Simulation summary

Co$_6$MgGe$_6$ (space group P6/mmm)
functional: DFT (PBEsol)
volume: 12.7 Å^3/atom
experiment: volume 13.27 Å³/atom (diffraction)